How well do first-principles methods describe Te2O5 (P21)?

Volume: calculated: DFT-PBE 15.16 Å³/atom; HSE06+D3 13.59 Å³/atom; DFT-HSE06 14.43 Å³/atom; r²SCAN0 13.95 Å³/atom; r²SCAN+rVV10 13.75 Å³/atom; DFT-r2SCAN 14.25 Å³/atom; r²SCANh 14.12 Å³/atom | experiment: 13.85 Å³/atom (diffraction)
Density: calculated: HSE06+D3 5.85 g/cm³; DFT-HSE06 5.51 g/cm³; r²SCANh 5.63 g/cm³; r²SCAN+rVV10 5.76 g/cm³; DFT-r2SCAN 5.58 g/cm³; r²SCAN0 5.7 g/cm³; DFT-PBE 5.25 g/cm³ | experiment: 5.69 g/cm³